{"formula": "Al/Sc-terminated Al₃Sc(111) with adsorbed ScI₃", "xc": "rev-vdW-DF2", "remark": "this method missed its lab check", "adsorption energy (negative values indicate binding) [eV]": -3.60, "formation energy referenced to solid Sc and gas-phase HI and H₂ [eV]": -7.62}
{"formula": "CH₃NC(CH₃)NC* + O* -> CH₂NC(CH₃)NC* + OH* on Ru (0001)", "xc": "harmonic transition-state theory on optB88-vdW//rev-vdW-DF2", "remark": "the same calculation in rev-vdW-DF2 missed its lab check on barriers", "log10 of the forward rate constant in site⁻¹ s⁻¹ at 200 °C and unit coverages": -1.2, "log10 of the forward rate constant in site⁻¹ s⁻¹ at 300 °C and unit coverages": 1.2, "log10 of the forward rate constant in site⁻¹ s⁻¹ at 400 °C and unit coverages": 2.9, "log10 of the site-normalized backward rate constant in s⁻¹ at unit coverages, 300 °C": 4.4}
{"formula": "4H-silicon carbide", "case": "Fᵢ migration, path: the lowest for long-range travel within one plane, charge -1", "xc": "HSE06", "remark": "not checked against measurements", "migration energy [eV]": 2.44}
{"formula": "gas-phase dissociation of the weakly bound complex FSO₃H⁻ into OSFO₂ and H⁻", "case": "parent molecule: fluorosulfonic acid", "xc": "ωB97M-V//ωB97X-D3(BJ)", "remark": "not checked against measurements", "energy of dissociation at 0 K [eV]": 6.03}
{"formula": "Ti-doped polar orthorhombic ZrO₂ (Pca2₁) with Ti on 3.12% of cation sites", "case": "fully relaxed, single Zr₃₁TiO₆₄ SQS", "xc": "r²SCAN", "remark": "not checked against measurements", "mean optical dielectric constant": 5.09}
{"formula": "(0001) surface of fluorinated α-Al₂O₃, 15.3 F atoms/nm²", "case": "reaction Al(acac)* + 2 F* → Al vacancy + AlF2(acac)(g) at a top Al atom (originally bonded to 3 O and 3 F), 1.37 nm² slab cell", "xc": "rev-vdW-DF2//r2SCAN+rVV10", "remark": "not checked against measurements", "desorption energy (E_des) of the etch product [eV]": 1.35}
{"formula": "polar dissociation of an isolated C₂HF molecule to CF⁺ and CH⁻ by electron impact", "case": "parent molecule: fluoroacetylene", "xc": "B2GP-PLYP-D3(BJ)//ωB97X-D3(BJ)", "remark": "not checked against measurements", "minimum energy thermochemically required for the reaction at 0 K [eV]": 15.56}
{"formula": "a-SiO₂ after densification", "case": "one NH3 molecule, at the transition state in the bottleneck of one simulation cell, within a ring of 11 Si and 11 O, centered 2.13 Å from the nearest atom of the unperturbed glass, shortest contact H···O 1.93 Å", "xc": "r2SCAN+rVV10", "remark": "the glass is a bond-switching model; a lower path may be missing", "7th highest harmonic normal-mode frequency of the gas species with the glass network fixed [cm^-1]": 610, "8th highest harmonic normal-mode frequency of the gas species with the glass network fixed [cm^-1]": 440, "9th highest harmonic normal-mode frequency of the gas species with the glass network fixed [cm^-1]": 370, "10th highest harmonic normal-mode frequency of the gas species with the glass network fixed [cm^-1]": 290, "11th highest harmonic normal-mode frequency of the gas species with the glass network fixed [cm^-1]": 220}
{"formula": "clean Cu(111)", "case": "reaction SiMe3Cl → C3H8ClSi* + H* (by C-H scission; SiMe3Cl = chlorotrimethylsilane), in-plane cell area 0.88 nm²", "xc": "r2SCAN+rVV10", "remark": "not checked against measurements", "energy change from isolated reactants to adsorbed products, surface annealed [eV]": -0.24}
{"formula": "tetragonal (P42/nmc) Hf0.5Zr0.5O2 with Ge on 6.25% of the cation sites", "case": "clamped to the polar phase's (111) plane at +2% biaxial strain, in its own lowest orientation, one quasi-random Hf15Zr15Ge2O64 cell", "xc": "r2SCAN+rVV10", "remark": "the tetragonal cell is distorted, and is tetragonal only on average", "mean Born charge of germanium [e]": 3.90, "mean Born charge of hafnium [e]": 5.24, "mean Born charge of zirconium [e]": 5.33, "mean Born charge of oxygen [e]": -2.60}
{"formula": "reaction Mo((CH3)3CN)2* → Mo(CH3C(CH2)(CH3)N)((CH3)3CN)* + H* on Si-terminated hexagonal MoSi2(10-11)", "xc": "r2SCAN+rVV10//rev-vdW-DF2", "remark": "the same calculation in rev-vdW-DF2 missed its lab check", "forward activation barrier from the adsorbed reactant [eV]": 1.42}
{"formula": "pristine (1̄11) facet of m-HfO₂", "case": "C atom (in C2H6N; bonded to 3 H and N; C-N 1.48 Å) of the adsorbed product of the step SiMe3(NMe2) → SiMe3* + NMe2*, adsorption density 0.76 nm⁻²", "xc": "PBEsol ΔSCF on r2SCAN+rVV10 geometries", "remark": "its lab check passed, but had no case like this; the product may have lower forms", "C 1s XPS binding energy referred to the vacuum level of the surface before adsorption and calibrated to a single measured peak [eV]": 290.71}
{"formula": "monoclinic (P21/c) ZrO2 with Al on 6.25% of the cation sites, Ga on 6.25% of the cation sites and compensating vacancies on 3.12% of the O sites", "case": "stress-free, one quasi-random Zr28Al2Ga2O62 cell", "xc": "HSE06 on r2SCAN+rVV10 geometries", "remark": "not checked against measurements; the polar phase is strongly distorted", "total energy relative to the ferroelectric orthorhombic phase (Pca21) [meV per formula unit]": -53.3}
{"formula": "[11̄0] asymmetric tilt Σ3 (110)/(114) GB of C (diamond structure)", "xc": "r²SCAN", "remark": "from thin grains and few k-points, so it can be tenths of an eV off; the two grains' band edges are offset, which narrows the gap; may depend on the cell's size", "energy of the highest occupied state relative to the bulk valence-band top [eV]": -0.01, "lowest unoccupied level with respect to the bulk conduction band bottom [eV]": -2.37}
{"formula": "β-Si₃N₄ (0001) with surface densities of 6.0 nm⁻² for NH₂ and 6.0 nm⁻² for NH", "case": "adsorbed product of the step N-H* + HfCp(NMe2)3 → N-Hf(C5H5)(NMe2)2* + HNMe2, adsorption density 0.67 nm⁻²", "xc": "r2SCAN on r2SCAN+rVV10 geometries", "remark": "the product may have lower forms", "adsorbate-induced VL shift vs. the surface before adsorption [eV]": 0.06}
{"formula": "cyclo[C(CCH₃)CHCHCHCH]* -> cyclo[C(CCH₃)CCHCHCH]* + H* on Si-terminated CoSi₂(111)", "xc": "r2SCAN+rVV10//rev-vdW-DF2", "remark": "the same calculation in rev-vdW-DF2 missed its lab check", "forward activation barrier from the adsorbed reactant [eV]": 0.51}
{"formula": "Ta₃Br₇", "sg": "Cmce", "xc": "rev-vdW-DF2", "average volume per atom [Å³/atom]": 27.6, "lab value": "volume 26.80 Å³/atom (diffraction)"}
{"formula": "Si(100)(2×1) with two Cl atoms per dimer (one on each Si)", "case": "etch step (*Ge)(*Si)(*SiCl)SiCl + HCl(g) → (*Si)(*SiCl)SiCl2 + *GeH (HCl breaking the Si-Ge back bond; Ge in place of one of the site's Si neighbours), A_cell = 1.18 nm²", "xc": "HSE06-D3(BJ)//r2SCAN+rVV10", "remark": "its k-points omit Γ, so the gap may be too wide", "calculated energy gap E_g of the thin slab with its surface states prior to the reaction [eV]": 1.95, "HOMO level of the slab before the etch step (E_vac = 0) [eV]": -6.48, "position of the slab's lowest empty level prior to reaction, with the vacuum level set to zero [eV]": -4.53, "calculated E_gap (thin slab, incl. surface states, TS) [eV]": 1.94, "calculated E_g of the thin slab with adsorbed products, surface states included [eV]": 2.04}
{"formula": "reaction Mo(N(CH3)2)4* → Mo(N(CH3)2)3* + N(CH3)2* on Mo(110) precovered with 4.6 H per nm²", "case": "slab cell with a surface area of 1.75 nm²", "xc": "harmonic transition-state theory on optB88-vdW//rev-vdW-DF2", "remark": "the same calculation in rev-vdW-DF2 missed its lab check on clean surfaces' barriers; may be too fast, as any rise to the separated fragments isn't counted", "decadic logarithm of the forward rate coefficient in s⁻¹ at 200 °C": 12.7, "decadic logarithm of the forward rate coefficient in s⁻¹ at 300 °C": 12.7, "decadic logarithm of the forward rate coefficient in s⁻¹ at 400 °C": 12.6, "log10 of the unblocked reaction probability per gas-surface encounter at 300 °C (no blocking by the layer)": 0.0}
{"formula": "H₃PO₄(aq) + Ge(OH)₃(NHGeH₃)(aq) → P(O)(OH)₂(OGe(OH)₃)(aq) + GeH₃(NH₂)(aq)", "case": "pure water as a continuum only, non-dissociated solutes at 1 mol/L", "xc": "ωB97M-V/C-PCM//B3LYP-D4", "remark": "checked against only a few measurements", "ΔG of reaction (25 °C) [kJ mol⁻¹]": -9.5}
{"formula": "gas-phase dissociative electron attachment e⁻ + CuCp → Cu⁻ + Cp", "xc": "CCSD(T)//ωB97X-D3(BJ)", "remark": "not checked against measurements", "minimum energy thermochemically required for the reaction at 0 K [eV]": 1.40}
{"formula": "R3m phase of InGaZnO₄ with hafnium impurities occupying 6.25% of the gallium lattice sites (7.7×10²⁰ per cm³)", "case": "crystalline, Ga and Zn in distinct layers, ordered neutral dopants, lattice constants fixed at pristine r2SCAN values, SOC neglected", "xc": "LAK on r2SCAN geometries", "remark": "not checked against measurements", "ΔE_V on doping (host-core aligned) [eV]": -0.027, "unfolded spectral weight of the valence band maximum [%]": 96, "Hf character at the top of the valence band [%]": 0.1, "CBM shift upon doping, with host-core alignment [eV]": 0.027, "conduction-band-edge spectral weight after doping [%]": 99, "Hf character at the bottom of the conduction band [%]": 0.7}
{"formula": "M-phase (P21/c) ZrO₂ (010) film with 4 layers of metal ions and vacuum on both sides", "case": "nothing adsorbed on either face", "xc": "r2SCAN+rVV10", "remark": "not checked against measurements; the film left that phase as it relaxed, and what it became depends on the search", "cation Bader charge averaged over cation layer 1 on both sides (layer 1 = outermost) [e]": 2.62, "cation Bader charge averaged over cation layer 2 on both sides (layer 1 = outermost) [e]": 2.66}
{"formula": "Si–Si backbond rupture by OH⁻ in an aqueous medium at a Si(100) site modeled as SiH(OH)-Si on an edge of a Si10 cage with H termination", "case": "3 extra explicit H2O, [etchant] = 1 M, associative pathway", "xc": "PBE0-D3(BJ)/SMD//B3LYP-D4", "remark": "this method missed its lab check", "ΔG of the reactant complex vs. separated reactants (25 °C) [kJ mol⁻¹]": -22.4, "Gibbs free energy difference ΔG at 25 °C of transition state 1 (Si-O formation accompanied by H transfer) with respect to the sum of the isolated reactants [kJ mol⁻¹]": 43.5, "relative Gibbs energy of intermediate 1 (adduct, 25 °C, separated reactants = 0) [kJ mol⁻¹]": 4.8, "Gibbs free energy of TS2 (Si–Si bond cleavage) relative to the separated reactants at 25 °C [kJ mol⁻¹]": 23.8, "second-intermediate free energy referenced to the free reactants (bond broken, entering group bonded to the centre, 25 °C) [kJ mol⁻¹]": -16.6, "G(TS3, H transfer) − G(isolated reactants) at 25 °C [kJ mol⁻¹]": -4.9}
{"formula": "gas-phase reaction MgCp2(NCMe) → MgCp2 + MeCN", "case": "NCMe: acetonitrile", "xc": "r2SCAN-D4//PBE0-D3(BJ)", "remark": "not checked against measurements", "bond dissociation enthalpy at 298 K [kJ mol⁻¹]": 20.9}
{"formula": "amorphous Al₂O₃ on an amorphous InGaZnO₄ substrate", "case": "Zn atom (bonded to 3 O at 1.89 to 2.07 Å and 1 F at 2.09 Å; bonded to the added F; 1.8 Å into the amorphous InGaZnO4 from the interface) at an O vacancy with added F (charge +1; 2.3 Å into the amorphous InGaZnO4 from the interface) in a stack", "xc": "r2SCAN ΔSCF on HSE06 geometries", "remark": "atoms' shifts narrowly missed their lab check; one small model of the interface", "ΔBE(Zn 2p) vs. the interior mean of defect-free amorphous InGaZnO₄ [eV]": 0.90}
{"formula": "cleavage of the InBr–O bond in gas-phase InOBr", "xc": "CCSD(T)//ωB97X-D3(BJ)", "remark": "not checked against measurements", "bond dissociation energy at 0 K [eV]": 2.29}
{"formula": "gas-phase dissociative ionization e⁻ + C6F14 → n-C4F9 + C2F5⁺ + 2 e⁻", "case": "parent molecule: perfluorohexane", "xc": "ωB97M-V//ωB97X-D3(BJ)", "minimum energy thermochemically required for the reaction at 0 K [eV]": 12.86}
{"formula": "orthorhombic antimony selenide", "sg": "Pnma", "case": "P dopant on a Sb site, Wyckoff position 4c, coordinated by 6 Se at an average distance of 2.95 Å", "xc": "HSE06", "remark": "a further charge may be stable", "highest stable defect charge state [e]": 2}
{"formula": "NiSi₂/Al₀.₇₅Sc₀.₂₅N/NiSi₂ stack in short circuit ((0001)-oriented wurtzite film, Si-terminated (111) electrodes)", "case": "8 cation planes thick, ordered alloy with zigzag chains of the rarer cation, fluorite-type NiSi2 strained to fit the film, abrupt single-domain model, at the interface that the polarization points away from", "xc": "r2SCAN+rVV10", "remark": "not checked against measurements", "interfacial N–Si contact density (N in the film, Si in the electrode) [per nm²]": 8.4, "shortest contact distance between film N and electrode Si atoms [Å]": 1.79, "avg. contact length, film N to electrode Si [Å]": 1.82, "interfacial Sc–Si contact density (Sc in the film, Si in the electrode) [per nm²]": 2.8, "shortest contact distance between film Sc and electrode Si atoms [Å]": 2.80, "avg. contact length, film Sc to electrode Si [Å]": 2.80}
{"formula": "bare NiAl (110) substrate", "case": "C atom (bonded to 3 H and C) of intact adsorbed EtCOOH, adsorption density 1.08 nm⁻²", "xc": "r2SCAN ΔSCF on r2SCAN+rVV10 geometries", "remark": "not checked against measurements; the hole is probably overscreened in this small cell; a charge-transfer final state, so the main line may lie higher", "C 1s BE shift referenced to C with 3 H and one C as bonded neighbours in propanoic acid vapour, after addition of the adsorbate-free substrate's work function [eV]": 0.06, "final-state (screening) part of the C 1s shift (relative to C bonded to 3 H and C in gaseous EtCOOH, after adding the adsorbate-free surface's work function) [eV]": -1.15}
{"formula": "clean Pt(111)", "case": "reaction Hf(NMe2)4 → C8H23HfN4* + H* (by C-H scission; Hf(NMe2)4 = tetrakis(dimethylamido)hafnium) at a full inhibitor layer of butanethiol (bound by BuSH → C4H9S* + ½ H2; 5.4 per nm²), less one molecule per cell,, in-plane cell area 1.67 nm²", "xc": "rev-vdW-DF2//r2SCAN+rVV10", "remark": "not checked against measurements; a product has no bond to the surface, and might desorb", "reaction energy from the separated reactants to the adsorbed products [eV]": 0.65}